DFT results

According to rev-vdW-DF2, molybdenite (MoS2) in #194 has a volume of 17.9 Å³/atom. In experiments on it, the volume is 17.73 Å³/atom (diffraction). According to r2SCAN, Pr3Sm2Ge3 in P63/mcm has a volume of 28.3 Å³/atom. At the r²SCAN+rVV10 level, Cs2Te3Ti in #12 shows a volume of 45.0 Å³/atom. At the HSE06 level, normal spinel Mg2O4Ti shows a volume of 10.5 Å³/atom.